Computed values

Formula  Symmetry  Case  Method  Remark  Result  measured
CaCu6O8  #225  -  r²SCAN  the magnetic order is undecided  net magnetization 0.13 μB per atom  -
CsCl-type BaTe  -  -  r2SCAN+rVV10, harmonic  -  r2SCAN frequency of the lowest optical mode at Γ (negative values denote imaginary frequencies) 74 cm-1; r2SCAN frequency of the highest-lying Γ phonon before the LO-TO correction 74 cm-1; softest cell-doubling zone-boundary phonon in r2SCAN (imaginary frequencies given as negative) 30 cm-1; softest unstable phonon frequency calculated with the r2SCAN functional (negative, or 0 if there is none) 0 cm-1; highest r2SCAN phonon frequency 133 cm-1; centre of gravity of the r²SCAN vibrational density of states 74 cm-1  -
V2Mo2C3  #12  (101) face  r²SCAN  -  surface energy per unit area 2.02 J m-2  -
V5Fe10Ga4Si  #87  -  r²SCAN  -  shear modulus μ 101 GPa; Young's modulus 250 GPa  -
PbBiO2Br  #107  -  r2SCAN+rVV10  -  shear modulus μ 29.5 GPa; Young's modulus 75.2 GPa  -
Ni2MnFeH2Te2O12  #4  -  r2SCAN+U  -  ΔEf -1.34 eV per atom  -
MgAl2SiO6  P21/c  -  r²SCAN  -  calculated min. direct gap 5.29 eV  -
HfFeSi3  Immm  -  r²SCAN  the magnetic order is undecided  maximum local moment m_max 0.14 μ_B; magnetization 0.01 T; modulus of the electron spin polarization P(EF) 25 %; ferromagnetic stabilization energy relative to the lowest competing magnetic order 2 meV per magnetic atom  -
CoPd3As2  P-62m  -  r²SCAN  -  calculated E_gap 0.00 eV  -
AuSnF3  #11  -  r2SCAN+rVV10  -  V/N 15.6 Å^3/atom  -
InAl2TiO6  P63/m  -  r2SCAN+U  -  V/N 11.9 Å^3/atom  -
MgRu2O5  #12  -  r²SCAN  -  net magnetization 0.00 μB per atom  -
CoNiIn3  #21  -  r²SCAN  -  ΔEf -0.07 eV per atom  -
Au6AlSi  I-42m  -  r²SCAN  -  crystallographic density Dx 13.75 g cm⁻³; ΔE vs. competing phases 103 meV atom⁻¹; atomization energy per atom 3.64 eV per atom; N(EF) 0.32 per eV per atom  -
CrB-type HfAl  -  -  r²SCAN  -  ΔEf -0.45 eV per atom  formation enthalpy -79.79 kJ/mol (direct synthesis calorimetry)
CuMnOSe  #14  -  r2SCAN+rVV10  -  maximum local moment m_max 3.96 μ_B; magnetization 0.00 T; modulus of the electron spin polarization P(EF) 0.00 %; ferromagnetic stabilization energy relative to the lowest competing magnetic order -69 meV per magnetic atom  -
NaV(SO4)F2  #14  -  r2SCAN+U  the magnetic order is undecided  net magnetization 0.22 μB per atom  -
YBe4Al  F-43m  -  r²SCAN  -  ΔEf 0.13 eV per atom  -
K2BaCu4F16  #89  (112) face  r²SCAN  -  IP 8.31 eV  -
YGaMoO6  #14  -  r²SCAN  -  crystallographic density Dx 4.32 g cm⁻³; ΔE vs. competing phases 60 meV atom⁻¹; atomization energy per atom 5.91 eV per atom  -
Fe2AlVO6  #146  transition: Curie  HSE06 fit to orders  -  mean-field TC from exchange constants fitted to HSE06 energies of magnetic configurations 476 K; Curie-Weiss temperature from HSE06 energy mapping -210 K; magnon bandwidth from HSE06 energy mapping 156 meV; spin-wave stiffness constant from a fit to HSE06 energies of magnetic configurations 137 meV Å²  -
MnTcO4  #13  -  r²SCAN  -  calculated min. direct gap 0.74 eV  -
Bi4As2S3  #164  -  r2SCAN+rVV10  without spin-orbit coupling  calculated E_gap 0.00 eV  -
Ag5(BF4)2F4  P-1  -  r²SCAN  the magnetic order is undecided  maximum local moment m_max 0.49 μ_B; magnetization 0.05 T; ferromagnetic stabilization energy relative to the lowest competing magnetic order -2 meV per magnetic atom  -
YFe2GeC  #63  -  r²SCAN  -  ΔEf -0.38 eV per atom  -
Mn3Fe3Sc4Ga2O18  Cm  -  r2SCAN+U  -  V/N 10.9 Å^3/atom  -
MoS2  #122  -  r2SCAN+D4  -  ΔEf -0.34 eV per atom  MoS2 (P63/mmc): formation enthalpy -64.96 kcal/mol
SrMoN2  #33  -  HSE  -  calculated min. direct gap 0.85 eV  -
BaHfAg4  #51  -  r²SCAN  -  V/N 24.7 Å^3/atom  -
Ta2VN4  #119  -  r²SCAN  -  crystallographic density Dx 10.98 g cm⁻³; atomization energy per atom 6.85 eV per atom; N(EF) 0.319 per eV per atom  -
Ni2Cr2Se5  #12  -  r2SCAN+rVV10  -  V/N 17.9 Å^3/atom  -
Rb2K2TiSiF12  #164  -  r²SCAN  -  shear modulus μ 15 GPa; Young's modulus 39 GPa  -